Calculated properties

At the PBEsol+D3(BJ) level, In2AlGa5P6Sb2 (Pm) shows a theoretical band gap of 0.00 eV.

At the HSE06 level, Sn3S2Te (Immm) (in the Pb3S2Te lattice) shows a theoretical band gap of 0.00 eV.

At the PBEsol level, SrPbHf2O6 (Imm2) (+1.5% (100) biaxial strain, out-of-plane dimension fixed) shows a theoretical band gap of 3.41 eV.

According to HSE06+D3(BJ), S (sulfur) (I4/mmm) has a theoretical band gap of 0.00 eV. In experiments on S (Fddd), the band gap is 2.5 eV.

At the HSE06 level, Fe2CoB2 (P4/mbm) shows a theoretical band gap of 0.00 eV.

At the DD-r2SCANH level, C14H16Cl2N2O6 (P-1) (biaxial ε∥ = +1.2%, (100) plane) shows a theoretical band gap of 4.15 eV.

At the DD-RSH-CAM level, HfIn2F8 (C2/m) shows a theoretical band gap of 6.84 eV.

According to BLYP, CdLaAu2Zn2 (P-3m1) (+2.25% uniaxial strain along [11-20]) has a theoretical band gap of 0.00 eV.

At the PBEsol level, Y3Ru2Al (P4/mmm) shows a theoretical band gap of 0.00 eV.

At the DD-RSH-CAM level, Sr5N2Se2 (C2/m) (+3% biaxial strain in the (001) plane) shows a theoretical band gap of 1.80 eV.

According to r2SCAN+D3(BJ), HfPtSe2Te2 (P3m1) (remark: doubtful: the gap is so narrow that the bands may be crossed or inverted) has a theoretical band gap of 0.08 eV.

According to r2SCAN, MgBe3Po4 (P-43m) has a theoretical band gap of 1.75 eV.

At the PBEsol level, MnAu6Zn (C2/m) shows a theoretical band gap of 0.00 eV.

According to HSE06, 1T-palladium diselenide (ε = +2% along [1-100], all other strain components zero) has a theoretical band gap of 0.00 eV. When unstrained PdSe2 (Pbca) is measured, the band gap is 0.4 eV (thermal gap).

According to AM05, Ag3In2 (P-3m1) has a theoretical band gap of 0.00 eV.

According to r2SCAN, PdInF6 (P-1) (ε = +2.4% along [100], all other strain components zero) has a theoretical band gap of 0.00 eV.

According to r2SCAN+rVV10, NbSe2 (Pa-3) has a theoretical band gap of 0.00 eV. Experiment gives NbSe2 (trigonal prismatic polymorph) a band gap of 0 eV (a metal, no gap).

At the GW (G₀W₀@r2SCAN) level, C4H8N2O2Te (P-1) shows a theoretical band gap of 4.49 eV.

According to vdW-DF-C09, CaTa2O6 (C2/m) has a theoretical band gap of 4.12 eV. In the lab, CaTa2O6 (phase not stated) shows a band gap of 4.0 eV.

According to DD-PBE0, indium beta-alumina (InAl11O17) (biaxial ε∥ = +2%, (10-10) plane) has a theoretical band gap of 6.01 eV.

According to HISS, TaMoRuCo4Rh (Amm2) (+3% uniaxial strain along [100], other dimensions held) has a theoretical band gap of 0.00 eV.

At the B3PW91 level, RbAg2TlSe2 (P-3m1) (P-3m1-ordered, unlike-pair fraction 25%) shows a theoretical band gap of 1.19 eV.

At the r2SCAN0 level, Cu2InBSe4 (Aem2) shows a theoretical band gap of 1.81 eV.

According to HSE06+D3, C13H6Cl2N3O2 (P2_1/c) (biaxial ε∥ = -1.5%, (001) plane) has a theoretical band gap of 1.20 eV.

According to HSE06, Ta2CrGe3C6 (P3m1) (in the Ta2TiGe3C6 lattice) has a theoretical band gap of 0.00 eV.

At the r2SCAN level, Bi3SbV4O16 (P2) (+1.6% biaxial strain in the (100) plane, other dimensions held) shows a theoretical band gap of 2.24 eV.

According to PBEsol, Ga2Al4P3As3 (Pm) has a theoretical band gap of 1.17 eV.

According to r2SCAN, HgZn3S3Te (P3m1) has a theoretical band gap of 0.23 eV.

At the DD-RSH-CAM level, chalcopyrite silver aluminum sulfide (+1.5% [110]/[001] shear strain) shows a theoretical band gap of 3.67 eV. In experiments on unstrained AgAlS2 (I-42d), the band gap is 3.13 eV (single crystal, room-temperature gap).

At the r2SCANh level, C34H28N4 (C2/m) (external pressure of 3 GPa) shows a theoretical band gap of 1.52 eV.

According to TASK, Cd2Mg6S5Te3 (P3m1) (-0.5% biaxial strain in the (0001) plane) has a theoretical band gap of 1.83 eV.

At the HSE06 level, IrPt (R-3m) shows a theoretical band gap of 0.00 eV.